DFT results

PBEsol predicts that the (11-20) surface of CoMnN2 [R3m] (4.5 Å film) (remark: doubtful) has a density of electronic states g(E) within roughly 0.2 eV on either side of the Fermi level of 0.805 states/eV per atom.
PBEsol predicts that the cubic PdAl(001) surface [P2_13, #198] (film 9.8 angstroms in thickness) has a work function Φ of 4.43 eV.
PBE+D3 gives the trigonal SnO2(0001) surface [P3_221, #154] (film 8.5 angstroms in thickness) a computed Eg^dir of 1.844 eV. Experiment gives bulk SnO2 (tetragonal, P42/mnm) a band gap of 3.54 eV (300 K).
PBEsol gives Au incorporated on the Co sublattice in monoclinic HfCoNiSi2 [C2/m, #12] (1 in every 6 substituted) a density of electronic states g(E) within roughly 0.4 eV on either side of the Fermi level of 0.600 states/eV per atom, a near-EF spin polarization of -1.87 % and a highest spin magnetic moment among all atomic sites of 0.340 μB.
LDA predicts that an ultrathin sheet of monoclinic HfSSe [C2/m, #12] (2 layers thick) has an electron band mass of 0.33 mₑ.
PBEsol gives the (001) surface of Pt2Mo-type VNi2 [Immm] (3.8 Å film) a surface energy σ of 3.13 J m-2.
PBE+D3(BJ) gives monoclinic As2Se3 [C2/m, #12] an electron band mass of 0.21 mₑ. Experimentally, As2Se3 (phase not stated) has an electron mass of 0.36 m_e.
PBE gives tetragonal rutile VO2 (remark: doubtful: it includes the strain energy of another functional's geometry) a heat of formation of -2.42 eV atom⁻¹. In experiments on it, the formation enthalpy is -2.46 eV/atom (tetragonal).
r2SCAN predicts that a neutral C vacancy (site 3 of 3) in rhombohedral Ti8C5 [R-3m, #166] (supercell size: 26 atoms) has a density of electronic states g(E) within roughly 0.4 eV on either side of the Fermi level of 0.557 states/eV per atom.
MACE-MPA-0 (machine-learned potential) gives ZnPb [Pm-3m] a heat of formation of 0.17 eV atom⁻¹.
PBEsol predicts that the (110) surface of ScHfCu2 [P4/mmm] (6.8 Å film) has a computed band gap Eg of 0.00 eV.
LDA predicts that an ultrathin sheet of tetragonal PbSnO2 [P4mm, #99] (3 layers thick) (remark: doubtful) has a work function Φ of 5.42 eV.
MACE-MPA-0+D3(BJ) (machine-learned potential) predicts that a neutral Ga vacancy (site 2 of 2) in tetragonal AgCuGa2Se4 [I-4, #82] (32-site supercell, all Δμ = 0 relative to the elemental phases) has a formation energy E_f of 2.53 eV.
LDA gives cubic KI [Fm-3m, #225] a heat of formation of -1.83 eV atom⁻¹. Experimentally, KI (Fm-3m) has a formation enthalpy of -327.7 kJ/mol (298 K, thermochemical tables).
HSE06 gives the (110) surface of anatase TiO2 [I41/amd] (9.3 Å film) an ionization potential (IP) of 7.71 eV. In the lab, TiO2 (anatase, I41/amd) shows an ionisation energy of 7.3 eV (valence band maximum relative to vacuum).
PBEsol gives orthorhombic WMo4 [Fmmm, #69] a density of electronic states g(E) within roughly 0.2 eV on either side of the Fermi level of 0.591 states/eV per atom.